First-principles data

N2O5Zr4 in I4cm, tetragonal, +2% biaxial (110) strain at constant perpendicular cell length | r²SCAN+rVV10 | energy difference ΔE with respect to the unstrained lattice 15.09 meV atom⁻¹ | average in-plane stress (tensile positive) 9.698 GPa
LaAu4Cd3 in P4/mmm | r2SCAN | calculated E_gap 0.0 eV
Ga2S2Te in R-3m, rhombohedral, -3% biaxial (0001) strain at constant perpendicular cell length | r²SCAN+D3(BJ) | nearest-neighbor distance averaged over all atoms 2.446 Å | shortest Ga nearest-neighbour distance 2.328 Å | longest center-to-vertex distance in the Ga coordination polyhedron 2.328 Å
Mo2Ta5 in C2/m, monoclinic | EAM (force field) | frequency of the lowest Γ-point optical mode (negative values denote imaginary frequencies) 82.65 1/cm
U2Ru2Ga in P4/mbm | HSE06 (remark: doubtful: it includes the strain energy of another functional's geometry) | E_f -0.4 eV atom⁻¹
BaHSe2Y in P4/mmm, tetragonal, fixed BaYSe2F cell | CAM-B3LYP | calculated E_gap 5.3 eV
hexagonal NiSe in P63/mmc | LDA | mean atomic volume 14 Å^3/atom [observed: volume = 15.55 Å³/atom (diffraction)]
GeHfRu in P-6m2, hexagonal, fixed NbRuGe cell | r2SCAN | bulk modulus K 248 GPa
BaCd2Rh3 in P6/mmm, hexagonal | rev-vdW-DF2 | near-Fermi-level density of states (DOS, window half-width ≈ 0.2 eV) 1.261 states/eV per atom
GeH3Cl in Cmc21, at 4 GPa | MS0 (remark: doubtful) | directionally averaged hole effective mass (harmonic mean) 1.041 m_0
Co3Mn in P63/mmc, hexagonal, +2% equibiaxial strain in (0001) | AM05 | magnetic moment 0.5 Bohr magnetons per atom [observed: unstrained Co0.75Mn0.25 (alloy, Fm-3m): saturation moment per atom = 0.5 μB (magnetisation)]
AlCdRh4TiZn in P4mm, tetragonal, ε_[001] = +2%, uniaxial | r2SCAN | a-axis length 4.273 Å | c 12.62 Å | density 9.573 g/cc | nearest-neighbor distance averaged over all atoms 2.636 Å | shortest Ti nearest-neighbour distance 2.623 Å | longest center-to-vertex distance in the Ti coordination polyhedron 3.272 Å
AgAlS2 in P3m1, trigonal, ε_[11-20] = +0.5%, uniaxial | r2SCAN | energy difference ΔE with respect to the unstrained lattice 0.142 meV atom⁻¹ | uniaxial stress (+ tensile, − compressive) 0.545 GPa
O6SnTa2 in C2/m, monoclinic, -0.8% equibiaxial strain in (001) | r2SCAN | conduction-band effective mass 0.96 m_0
LiBi2NbO6 in R3, R3 order with 71% unlike pairs | HSE06 (remark: doubtful: a label or description may not fit the structure that was computed) | E_onset (α = 10 μm⁻¹) 4.269 eV | reflectance R at λ = 589 nm 18.50 % | n at 589 nm 2.510 | extinction coefficient k at 589 nm 0.000 | n at 193 nm 2.646 | extinction coefficient k at 193 nm 1.730
Bi2ClS4Y in C2/m, monoclinic | TASK | calculated smallest direct gap 3.010 eV
AlGaSe4Zn in I-4, tetragonal | MACE-MPA-0 (machine-learned potential) | mean atomic volume 25 Å^3/atom
Al2Ta2TiW3 in Pm, monoclinic | HSE06 | near-Fermi-level density of states (DOS, window half-width ≈ 0.2 eV) 0.622 states/eV per atom
Hf2VSe6 in C2/m | rev-vdW-DF2 | magnetic moment 0.1 Bohr magnetons per atom
Fe5ScTa4 in P4/mmm, tetragonal | PBEsol | near-Fermi-level density of states (DOS, window half-width ≈ 0.2 eV) 0.733 states/eV per atom | spin polarization near the Fermi level 66.94 % | largest single-site spin moment (m_max) 1.112 Bohr magnetons | E_MCA (positive: easy axis, negative: easy plane) 0.037 meV atom⁻¹ | magnetocrystalline anisotropy constant K (K > 0 for an easy axis) 0.419 MJ/m³ | atomic orbital magnetic moment (most magnetic element) 0.022 Bohr magnetons
InGa4P2Bi3 in Imm2 | PET-MAD-S 1.6 (machine-learned potential) | G_Hill 25.96 GPa | Hill-averaged Young's modulus 65.76 GPa | ν_VRH 0.266 | longitudinal wave speed cL in a polycrystal 3.544 km/s | polycrystalline shear wave velocity 2.000 km/s | ΘD (elastic) 218.9 K
Al2CoCu2Nb in Pmma, orthorhombic, under uniaxial strain of +2% in the [010] direction, other dimensions fixed | PET-MAD-S 1.6 (machine-learned potential) | energy difference ΔE with respect to the unstrained lattice 3.278 meV atom⁻¹ | uniaxial stress (+ tensile, − compressive) 3.858 GPa
MnIr2Sn4 in R-3m | LDA (remark: not the ground state) | magnetic moment 0.4 Bohr magnetons per atom
CTe2 in Ibam, orthorhombic, under an applied pressure of 6 GPa | SG4 | near-Fermi-level density of states (DOS, window half-width ≈ 0.4 eV) 0.383 states/eV per atom